Simulation summary

According to r²SCAN, Y2Au2Hg3 (space group C2/m) has a volume of 22.8 Å³ per atom.

According to GGA-PBEsol, monoclinic Zr2Nb2Fe4As3P (space group Pm, #6) has a volume of 13.9 Å³ per atom.

At the GGA-PBEsol level, Hf4Zr2MnZn5 (space group Cm) shows a volume of 17.1 Å³ per atom.

According to r²SCAN, Nb5Fe (space group P4/mmm) has a volume of 16.9 Å³ per atom.

According to r²SCAN, Tl2HgSnTe4 (space group I-42m) has a volume of 33.9 Å³ per atom. Experiment gives it a volume of 31.54 Å³/atom (175 K, diffraction).

According to r²SCAN, La3AuAl3Si2 (space group P-62m) has a volume of 22.7 Å³ per atom.

At the GGA-PBEsol level, tetragonal Ba8Sb3AsH4 (space group I4mm, #107) shows a volume of 29.9 Å³ per atom.

According to rev-vdW-DF2, SiBiTe3 (space group P-31m) has a volume of 33.6 Å³ per atom.

According to PET-MAD-S 1.6 (machine-learned potential), rhombohedral Ca3La2 (space group R-3m, #166) has a volume of 40.2 Å³ per atom.

According to r²SCAN, Fe12Co3Ni (space group Pm-3m) has a volume of 11.5 Å³ per atom.

At the optB88-vdW level, tetragonal Cu3NiAl4 (space group P4/mmm, #123) shows a volume of 12.9 Å³ per atom.

At the HSE level, orthorhombic AgSn4 (space group Ccce, #68) shows a volume of 25.6 Å³ per atom.

At the r²SCAN level, tetragonal NaZnHgGaO4 (space group I-4, #82) shows a volume of 13.7 Å³ per atom.

At the rVV10 level, Nb2AgF12 (space group P-1) shows a volume of 14.6 Å³ per atom.

According to PET-MAD-S 1.6 (machine-learned potential), hexagonal MgRuAs (space group P-62m, #189) has a volume of 15.6 Å³ per atom.

At the MACE-MPA-0+D3(BJ) (machine-learned potential) level, monoclinic MgSn3O4 (space group C2/m, #12) shows a volume of 17.7 Å³ per atom.